Computed values

Q: What does DFT-PBE give for the (100) surface of SnMgO$_{2}$ (tin magnesium oxide) (P4/nmm, no. 129) (film 4.7 angstroms in thickness)?
A: The calculated band gap is 0.00 eV.

Q: What does DFT-HSE06 give for a freestanding sheet of WMoSe$_{4}$ (tungsten molybdenum selenide) (Pmmn, no. 59) (thickness 1 layer)?
A: The calculated band gap is 2.05 eV.
Measurements on Mo0.5W0.5Se2 (monolayer, P63/mmc) find an optical gap of 1.65 eV (monolayer, 12 K, photoluminescence).